Computed values

Formula	Symmetry	Method	Modulus of elasticity in shear [GPa]	Tensile modulus [GPa]	expt.
SmLu2Bi3	P-3m1	DFT (r2SCAN)	38	93	-
W2CuAl5	P-4m2	DFT (r2SCAN)	116	283	-
Al3BS6	P2_1	DFT (r2SCAN)	22	56	-
InSnGeAs	R3m	r2SCAN+rVV10	32	82	-
PbSc3Te6	C2/m	DFT (PBEsol)	17	44	-
BaCu2TiTe4	P3_121	DFT (r2SCAN)	15	41	-
SrLa2Bi2O2	I4/mmm	DFT (r2SCAN)	22	58	-
LiLa2Mg3	R-3m	DFT (r2SCAN)	16	40	-
Bi2NiO6	Pbcn	DFT (r2SCAN)	65	170	-
MgGe2Sb2Se2	R-3m	r2SCAN+rVV10	21	52	-
Na4Li8Sn3Sb	Pm-3m	DFT (r2SCAN)	20	48	-
BaGe2Se5	Fd-3m	r2SCAN+rVV10	14	36	-
AgBe3AlO5	P-3m1	DFT (r2SCAN)	90	236	-
Sr2CdBiAs	Cmc2_1	r2SCAN+rVV10	25	62	-
LaPd4Ag	Cmmm	DFT (r2SCAN)	45	121	-
Pt4AsTe2	R3m	r2SCAN+D4	20	55	-
ScTiWC3	P3m1	DFT (r2SCAN)	193	466	-
TlInS2	R-3m	DFT (r2SCAN)	26	66	-
W2Ir3B5	Amm2	r2SCAN+rVV10	161	415	-
Li4MoO5	P-1	r2SCAN+U	57	140	-
gamma-Si3N4	Fd-3m	r2SCAN+rVV10	275	643	shear modulus = 247.5 GPa (cubic spinel (gamma), ceramic, Brillouin scattering), Young's modulus = 583.8 GPa (cubic spinel (gamma), ceramic, Brillouin scattering)
Hf3BeB5	P-62m	DFT (r2SCAN)	234	525	-
FeGaRh2O6	Pc	r2SCAN+U	101	266	-
BaLa4Ti4O15	P3c1	DFT (r2SCAN)	75	193	-